PBE+U gives NaO6Si2V pyroxene a lattice constant a of 9.806 angstrom, a unit cell dimension b of 8.871 angstrom, a lattice constant c of 5.380 angstrom and a conventional unit cell angle β of 106.9 °. When it is measured, a = 9.634, b = 8.741, c = 5.296 Å (on the paper's own axes).
PBE gives SnSiO4 (F222) a lattice constant a of 5.180 angstrom, a unit cell dimension b of 10.17 angstrom, a lattice constant c of 16.21 angstrom, a ρ_calc of 3.280 g/cm3, a mean nearest-neighbour (NN) spacing of 1.736 angstrom and a shortest O–X distance (X in the first shell) of 1.626 angstrom.
PBE predicts that Nd4Fe16B3C (P-6m2) has a lattice constant a of 5.146 angstrom and a lattice constant c of 13.97 angstrom.
r2SCAN gives MoPt2-type VPt2 (Immm) (-1.2% biaxial strain in the (100) plane) a lattice constant a of 2.749 angstrom, a unit cell dimension b of 3.748 angstrom, a lattice constant c of 8.282 angstrom, a ρ_calc of 17.17 g/cm3, a mean nearest-neighbour (NN) spacing of 2.669 angstrom and a shortest V–X distance (X in the first shell) of 2.679 angstrom. In experiments on VPt2 (Immm), a = 2.724 Å (X-ray powder diffraction, on the paper's own axes).
PBE gives Ca3Cu2O4Cl2 (I4/mmm) (+0.5% biaxial strain in the (001) plane) a lattice constant a of 3.899 angstrom, a lattice constant c of 21.75 angstrom, a ρ_calc of 3.840 g/cm3, a mean nearest-neighbour (NN) spacing of 2.261 angstrom, a shortest O–X distance (X in the first shell) of 1.951 angstrom and a distance from O to its farthest first-shell neighbor of 1.951 angstrom. Measurements on unstrained Ca3Cu2O4Cl2 (I4/mmm) find a = 3.861 Å (powder).
PBE+U gives F10Ni3Sr2 (C2/m, No. 12) a lattice constant a of 18.26 angstrom, a unit cell dimension b of 5.924 angstrom, a lattice constant c of 7.626 angstrom and a conventional unit cell angle β of 110.9 °.
PBEsol gives NiRuSi2 (P2_1, No. 4) a lattice constant a of 4.560 angstrom, a unit cell dimension b of 4.602 angstrom, a lattice constant c of 4.560 angstrom, a ρ_calc of 7.494 g/cm3, a mean nearest-neighbour (NN) spacing of 2.368 angstrom and a conventional unit cell angle β of 90.03 °.
PBEsol gives ordered AgCl0.8Br0.2 (C2/m, No. 12) ((001) in-plane biaxial strain of -3%) a lattice constant a of 12.47 angstrom, a unit cell dimension b of 3.776 angstrom, a lattice constant c of 9.972 angstrom, a ρ_calc of 6.202 g/cm3, a mean nearest-neighbour (NN) spacing of 2.692 angstrom and a shortest Br–X distance (X in the first shell) of 2.781 angstrom.
PBEsol gives Al7As2N2P3 (Imm2, No. 44) (ε_[001] = +2%, uniaxial) a lattice constant a of 3.691 angstrom, a unit cell dimension b of 3.693 angstrom, a lattice constant c of 36.21 angstrom, a ρ_calc of 3.093 g/cm3, a mean nearest-neighbour (NN) spacing of 2.214 angstrom and a shortest N–X distance (X in the first shell) of 2.024 angstrom.
PBEsol predicts that GaPt8SbSc2 (R3m, No. 160) (under an applied pressure of 3 GPa) has a lattice constant a of 5.233 angstrom, a lattice constant c of 25.89 angstrom, a ρ_calc of 14.94 g/cm3, a mean nearest-neighbour (NN) spacing of 2.689 angstrom, a shortest Sc–X distance (X in the first shell) of 2.840 angstrom and a distance from Sc to its farthest first-shell neighbor of 3.477 angstrom.
PBE+D3(BJ) gives In4SSeTe2 (P3m1, No. 156) a lattice constant a of 4.138 angstrom, a lattice constant c of 16.74 angstrom, a ρ_calc of 5.523 g/cm3, a mean nearest-neighbour (NN) spacing of 2.719 angstrom, a shortest Te–X distance (X in the first shell) of 2.807 angstrom and a distance from Te to its farthest first-shell neighbor of 2.811 angstrom.
PBEsol predicts that ordered Ta0.5Nb0.5Co2 (P-6m2, No. 187) has a lattice constant a of 4.697 angstrom, a lattice constant c of 7.654 angstrom, a ρ_calc of 11.57 g/cm3, a mean nearest-neighbour (NN) spacing of 2.471 angstrom, a shortest Ta–X distance (X in the first shell) of 2.742 angstrom and a distance from Ta to its farthest first-shell neighbor of 2.891 angstrom.
rev-vdW-DF2 predicts that ordered Sn0.5Ge0.5Se (Pmn2_1, No. 31) has a lattice constant a of 4.031 angstrom, a unit cell dimension b of 11.28 angstrom, a lattice constant c of 4.457 angstrom, a ρ_calc of 5.723 g/cm3 and a mean nearest-neighbour (NN) spacing of 2.688 angstrom.
PBEsol gives NbSi2Ti (Cmmm, No. 65) ((001) in-plane biaxial strain of +2.4%) a lattice constant a of 3.620 angstrom, a unit cell dimension b of 4.592 angstrom, a lattice constant c of 7.345 angstrom, a ρ_calc of 5.357 g/cm3, a mean nearest-neighbour (NN) spacing of 2.561 angstrom and a shortest Si–X distance (X in the first shell) of 2.544 angstrom.
PBE gives ordered Sn0.125Si0.875 (R3m, No. 160) ((0001) in-plane biaxial strain of +1%) a lattice constant a of 4.004 angstrom, a lattice constant c of 38.87 angstrom, a ρ_calc of 2.911 g/cm3, a mean nearest-neighbour (NN) spacing of 2.394 angstrom, a shortest Si–X distance (X in the first shell) of 2.353 angstrom and a distance from Si to its farthest first-shell neighbor of 2.618 angstrom.
r2SCAN gives Nb3RuCN2 (I4mm) (at 4 GPa) a lattice constant a of 4.364 angstrom, a lattice constant c of 8.544 angstrom, a ρ_calc of 8.568 g/cm3, a mean nearest-neighbour (NN) spacing of 2.145 angstrom, a shortest N–X distance (X in the first shell) of 2.118 angstrom and a distance from N to its farthest first-shell neighbor of 2.189 angstrom.